Calculated properties

At the G₀W₀@r2SCAN level, CdGe2P4Zn in I-4 (start: r²SCAN) shows a minimum direct gap from r²SCAN-based G₀W₀ of 1.89 eV and a r2SCAN-based G0W0 direct–fundamental gap difference of 0.01 eV. At the DFT (r2SCAN) level, Ga3Rh in P42/mnm shows a mean atomic volume of 17.3 A^3/atom. When Ga3Rh (Cmc21) is measured, the volume is 15.56 Å³/atom (diffraction). According to DFT (r2SCAN), B2Cd2O5 in P-1 has a rigidity modulus of 33 GPa and a Young's modulus E of 90 GPa. According to r2SCAN+rVV10, RbRh2Sb2 in I4/mmm has a ρ of 6.88 g cm⁻³, an energy relative to competing phases of -32 meV atom⁻¹, a cohesive energy (E_coh) of 4.15 eV per atom and a density of states at the Fermi energy of 0.32 per eV per atom. According to r2SCAN+U, ErVO3 in Pnma has a ρ of 8.05 g cm⁻³ and an energy relative to competing phases of -36 meV atom⁻¹. At the DFT (r2SCAN) level, the (021) surface of Zr3TiSn4O12 in Pm (remark: may be polar) shows a surface energy σ of 1.34 J/m². At the the study of a defect (r2SCAN+rVV10, against HSE06's band edges) level, a Ru-for-Ag substitution in Ag2HgSiTe4 in I-42m shows an E_form (mid-gap Fermi level, growth conditions favoring the defect) of 2.80 eV. At the DFT (r2SCAN) level, La3InO6 in Cmc21 shows a ρ of 6.33 g cm⁻³, an energy relative to competing phases of 29 meV atom⁻¹ and a cohesive energy (E_coh) of 6.33 eV per atom. At the DFT (r2SCAN) level, a (20-21) slab of MnNbSi in P-62m shows a surface energy σ of 2.34 J/m². At the hybrid DFT (HSE06) level, Hg3GeO4 in P1 shows a calculated bandgap of 3.04 eV. According to RPBE, the (001) surface of cementite (Fe3C) in Pnma (slab: large) has a carbon adsorption energy calculated with the RPBE functional of 1.64 eV, an oxygen adsorption energy calculated with the RPBE functional of -0.58 eV and a RPBE adsorption energy difference E_ads(C) − E_ads(O) of 2.22 eV. At the DFT (r2SCAN) level, AlPdSc2 in P4/mmm shows a ρ of 4.99 g cm⁻³, an energy relative to competing phases of 19 meV atom⁻¹, a cohesive energy (E_coh) of 4.63 eV per atom and a density of states at the Fermi energy of 0.40 per eV per atom. According to DFT-PBEsol, interstitial Be in Ni31Si12 in P321 (remark: with one Ni atom pushed out of its site) has a binding energy of a single interstitial Be atom of 0.15 eV and a volume occupied by a single inserted Be atom of 7.9 Å3. At the a fit to the RPA's screening (on r2SCAN's bands) level, ordered ZnTe0.25Se0.75 in Pmm2 shows an inverse screening length of 1.21 Å⁻¹. At the DFT (r2SCAN) level, Ba3O4Zn in R-3c shows a bulk modulus of 77 GPa. At the HSE06 (on a learned potential's structures, which DFT didn't relax again where its forces were small, with any size correction from that potential's own relaxations, and in HSE06's lattice) level, Bi2GeO5 in Cmc21 shows a HSE06 diffusion barrier for interstitial copper along the most favourable path of 0.332 eV. At the DFT (r2SCAN) level, Ag3In3Mg in R3m shows a bulk modulus of 62 GPa. According to hybrid DFT (HSE06), BaMg2N2 in P-3m1 has a calculated smallest direct band-gap energy E_g,dir of 2.29 eV and a bandgap calculated with spin–orbit coupling (SOC) of 1.93 eV. According to LDA against the same mixture relaxed again, Y2O2(O2) in C2/m (compare: mixture) has a LDA energy relative to the mixture of competing phases of -31 meV atom⁻¹. According to DFT (r2SCAN), C2Cs2Pd in P-3m1 has a rigidity modulus of 12 GPa and a Young's modulus E of 33 GPa. According to HSE06, as a correction to r2SCAN+rVV10, a (110) slab of Cd2MgTe4Zn in I-4 has a HSE06 ionization potential of 5.90 eV and an electron affinity χ calculated with HSE06 of 3.76 eV. At the DFT (r2SCAN) level, a (001) slab of Bi6O18Ti3W in P1 shows a surface energy σ of 0.70 J/m². At the r2SCAN+rVV10 level, Ni4Pt5 in C2/m shows an E_form of -0.08 eV per atom. At the the study of a defect (r2SCAN, against HSE06's band edges) level, a N-for-O substitution in ordered Mg0.2Zn0.8O in P3m1 shows an E_form (mid-gap Fermi level, growth conditions favoring the defect) of 2.38 eV.